First-principles data

When hexagonal GaNb4N3 [P63/mmc] is calculated with a learned potential, on a structure that the potential relaxed and DFT didn't, the equilibrium volume V_0 from ML force field relaxation only (no DFT relaxation) is 12.23 Å3/atom, the energy of formation ΔE_f from a machine-learned interatomic potential at the geometry optimized with that potential rather than DFT is -0.930 eV per atom and the energy relative to competing phases from a machine-learning potential, on a geometry optimized with the potential but not with DFT is 141 meV per atom.
We ran a learned potential, on a structure that the potential relaxed and DFT didn't on monoclinic Sm2RuSi [P21/m] and found that its equilibrium volume V_0 from ML force field relaxation only (no DFT relaxation) is 22.36 Å3/atom, its energy of formation ΔE_f from a machine-learned interatomic potential at the geometry optimized with that potential rather than DFT is -0.488 eV per atom and its energy relative to competing phases from a machine-learning potential, on a geometry optimized with the potential but not with DFT is 136 meV per atom.
When orthorhombic ScMoNi6 [Pmm2] is calculated with a learned potential, on a structure that the potential relaxed and DFT didn't, the equilibrium volume V_0 from ML force field relaxation only (no DFT relaxation) is 12.08 Å3/atom, the energy of formation ΔE_f from a machine-learned interatomic potential at the geometry optimized with that potential rather than DFT is -0.227 eV per atom and the energy relative to competing phases from a machine-learning potential, on a geometry optimized with the potential but not with DFT is 23 meV per atom.
When tetragonal NaSc2O2 [I4/mmm] is calculated with a learned potential, on a structure that the potential relaxed and DFT didn't, the equilibrium volume V_0 from ML force field relaxation only (no DFT relaxation) is 21.15 Å3/atom, the energy of formation ΔE_f from a machine-learned interatomic potential at the geometry optimized with that potential rather than DFT is -2.365 eV per atom and the energy relative to competing phases from a machine-learning potential, on a geometry optimized with the potential but not with DFT is 282 meV per atom.
When tetragonal NaZr6C2 [P4/nmm] is calculated with a learned potential, on a structure that the potential relaxed and DFT didn't, the equilibrium volume V_0 from ML force field relaxation only (no DFT relaxation) is 19.56 Å3/atom, the energy of formation ΔE_f from a machine-learned interatomic potential at the geometry optimized with that potential rather than DFT is -0.263 eV per atom and the energy relative to competing phases from a machine-learning potential, on a geometry optimized with the potential but not with DFT is 240 meV per atom.
In experiments on TlTe (I4/mcm), the volume is 32.37 Å³/atom (diffraction) and the formation enthalpy is -45 kJ/mol (at 298 K, by electromotive force measurements). We ran a learned potential, on a structure that the potential relaxed and DFT didn't on TlTe [Cmcm] and found that its equilibrium volume V_0 from ML force field relaxation only (no DFT relaxation) is 31.34 Å3/atom, its energy of formation ΔE_f from a machine-learned interatomic potential at the geometry optimized with that potential rather than DFT is -0.140 eV per atom and its energy relative to competing phases from a machine-learning potential, on a geometry optimized with the potential but not with DFT is 87 meV per atom.
When hexagonal MgZr12TlC6Te4 [P-6] is calculated with a learned potential, on a structure that the potential relaxed and DFT didn't, the equilibrium volume V_0 from ML force field relaxation only (no DFT relaxation) is 17.85 Å3/atom, the energy of formation ΔE_f from a machine-learned interatomic potential at the geometry optimized with that potential rather than DFT is -0.933 eV per atom and the energy relative to competing phases from a machine-learning potential, on a geometry optimized with the potential but not with DFT is 39 meV per atom.
We ran a learned potential, on a structure that the potential relaxed and DFT didn't on tetragonal Hf5Se4 [I4/m] and found that its equilibrium volume V_0 from ML force field relaxation only (no DFT relaxation) is 20.82 Å3/atom, its energy of formation ΔE_f from a machine-learned interatomic potential at the geometry optimized with that potential rather than DFT is -1.116 eV per atom and its energy relative to competing phases from a machine-learning potential, on a geometry optimized with the potential but not with DFT is 172 meV per atom.
When monoclinic SrSi4O9 [C2] is calculated with a learned potential, on a structure that the potential relaxed and DFT didn't, the equilibrium volume V_0 from ML force field relaxation only (no DFT relaxation) is 14.01 Å3/atom, the energy of formation ΔE_f from a machine-learned interatomic potential at the geometry optimized with that potential rather than DFT is -3.225 eV per atom and the energy relative to competing phases from a machine-learning potential, on a geometry optimized with the potential but not with DFT is 46 meV per atom.
We ran a learned potential, on a structure that the potential relaxed and DFT didn't on TaNi7P24 [R-3] and found that its equilibrium volume V_0 from ML force field relaxation only (no DFT relaxation) is 15.32 Å3/atom, its energy of formation ΔE_f from a machine-learned interatomic potential at the geometry optimized with that potential rather than DFT is -0.277 eV per atom and its energy relative to competing phases from a machine-learning potential, on a geometry optimized with the potential but not with DFT is 82 meV per atom.
When tetragonal Sm2SiSb [I4/mcm] is calculated with a learned potential, on a structure that the potential relaxed and DFT didn't, the equilibrium volume V_0 from ML force field relaxation only (no DFT relaxation) is 25.82 Å3/atom, the energy of formation ΔE_f from a machine-learned interatomic potential at the geometry optimized with that potential rather than DFT is -0.787 eV per atom and the energy relative to competing phases from a machine-learning potential, on a geometry optimized with the potential but not with DFT is 274 meV per atom.
When tetragonal LaAu2Be2 [I4/mmm] is calculated with a learned potential, on a structure that the potential relaxed and DFT didn't, the equilibrium volume V_0 from ML force field relaxation only (no DFT relaxation) is 17.44 Å3/atom, the energy of formation ΔE_f from a machine-learned interatomic potential at the geometry optimized with that potential rather than DFT is -0.419 eV per atom and the energy relative to competing phases from a machine-learning potential, on a geometry optimized with the potential but not with DFT is 61 meV per atom.
When orthorhombic Co4Pd3Cd3Ga6 [Pmmm] is calculated with a learned potential, on a structure that the potential relaxed and DFT didn't, the equilibrium volume V_0 from ML force field relaxation only (no DFT relaxation) is 14.14 Å3/atom, the energy of formation ΔE_f from a machine-learned interatomic potential at the geometry optimized with that potential rather than DFT is -0.362 eV per atom and the energy relative to competing phases from a machine-learning potential, on a geometry optimized with the potential but not with DFT is 79 meV per atom.
We ran a learned potential, on a structure that the potential relaxed and DFT didn't on hexagonal MgIrAs [P-62m] and found that its equilibrium volume V_0 from ML force field relaxation only (no DFT relaxation) is 16.15 Å3/atom, its energy of formation ΔE_f from a machine-learned interatomic potential at the geometry optimized with that potential rather than DFT is -0.425 eV per atom and its energy relative to competing phases from a machine-learning potential, on a geometry optimized with the potential but not with DFT is 116 meV per atom.
When rhombohedral La4Ga3Si3BrF [R3m] is calculated with a learned potential, on a structure that the potential relaxed and DFT didn't, the equilibrium volume V_0 from ML force field relaxation only (no DFT relaxation) is 22.81 Å3/atom, the energy of formation ΔE_f from a machine-learned interatomic potential at the geometry optimized with that potential rather than DFT is -1.294 eV per atom and the energy relative to competing phases from a machine-learning potential, on a geometry optimized with the potential but not with DFT is 83 meV per atom.
We ran a learned potential, on a structure that the potential relaxed and DFT didn't on tetragonal ScV2N [P4/nmm] and found that its equilibrium volume V_0 from ML force field relaxation only (no DFT relaxation) is 12.78 Å3/atom, its energy of formation ΔE_f from a machine-learned interatomic potential at the geometry optimized with that potential rather than DFT is -0.954 eV per atom and its energy relative to competing phases from a machine-learning potential, on a geometry optimized with the potential but not with DFT is 109 meV per atom.
When Pt3Sn2 [Pnma] is calculated with a learned potential, on a structure that the potential relaxed and DFT didn't, the equilibrium volume V_0 from ML force field relaxation only (no DFT relaxation) is 18.08 Å3/atom, the energy of formation ΔE_f from a machine-learned interatomic potential at the geometry optimized with that potential rather than DFT is -0.452 eV per atom and the energy relative to competing phases from a machine-learning potential, on a geometry optimized with the potential but not with DFT is 74 meV per atom.
We ran a learned potential, on a structure that the potential relaxed and DFT didn't on cubic Ba26ScPO26 [Fm-3m] and found that its equilibrium volume V_0 from ML force field relaxation only (no DFT relaxation) is 20.72 Å3/atom, its energy of formation ΔE_f from a machine-learned interatomic potential at the geometry optimized with that potential rather than DFT is -2.798 eV per atom and its energy relative to competing phases from a machine-learning potential, on a geometry optimized with the potential but not with DFT is 55 meV per atom.
We ran a learned potential, on a structure that the potential relaxed and DFT didn't on YTe3 [P-1] and found that its equilibrium volume V_0 from ML force field relaxation only (no DFT relaxation) is 33.38 Å3/atom, its energy of formation ΔE_f from a machine-learned interatomic potential at the geometry optimized with that potential rather than DFT is -0.936 eV per atom and its energy relative to competing phases from a machine-learning potential, on a geometry optimized with the potential but not with DFT is 156 meV per atom.
When hexagonal Mn2InN [P63/mmc] is calculated with a learned potential, on a structure that the potential relaxed and DFT didn't, the equilibrium volume V_0 from ML force field relaxation only (no DFT relaxation) is 14.23 Å3/atom, the energy of formation ΔE_f from a machine-learned interatomic potential at the geometry optimized with that potential rather than DFT is -0.193 eV per atom and the energy relative to competing phases from a machine-learning potential, on a geometry optimized with the potential but not with DFT is 41 meV per atom.
When monoclinic SrV2F12 [C2/c] is calculated with a learned potential, on a structure that the potential relaxed and DFT didn't, the equilibrium volume V_0 from ML force field relaxation only (no DFT relaxation) is 13.30 Å3/atom, the energy of formation ΔE_f from a machine-learned interatomic potential at the geometry optimized with that potential rather than DFT is -2.962 eV per atom and the energy relative to competing phases from a machine-learning potential, on a geometry optimized with the potential but not with DFT is 12 meV per atom.
We ran a learned potential, on a structure that the potential relaxed and DFT didn't on Ni5CuTe2 [I4/mmm] and found that its equilibrium volume V_0 from ML force field relaxation only (no DFT relaxation) is 15.69 Å3/atom, its energy of formation ΔE_f from a machine-learned interatomic potential at the geometry optimized with that potential rather than DFT is -0.084 eV per atom and its energy relative to competing phases from a machine-learning potential, on a geometry optimized with the potential but not with DFT is 67 meV per atom.
We ran a learned potential, on a structure that the potential relaxed and DFT didn't on monoclinic Zr13N15 [C2/m] and found that its equilibrium volume V_0 from ML force field relaxation only (no DFT relaxation) is 12.78 Å3/atom, its energy of formation ΔE_f from a machine-learned interatomic potential at the geometry optimized with that potential rather than DFT is -1.706 eV per atom and its energy relative to competing phases from a machine-learning potential, on a geometry optimized with the potential but not with DFT is 98 meV per atom.
When cubic CuCo4S8 [F-43m] is calculated with a learned potential, on a structure that the potential relaxed and DFT didn't, the equilibrium volume V_0 from ML force field relaxation only (no DFT relaxation) is 15.57 Å3/atom, the energy of formation ΔE_f from a machine-learned interatomic potential at the geometry optimized with that potential rather than DFT is -0.416 eV per atom and the energy relative to competing phases from a machine-learning potential, on a geometry optimized with the potential but not with DFT is 95 meV per atom.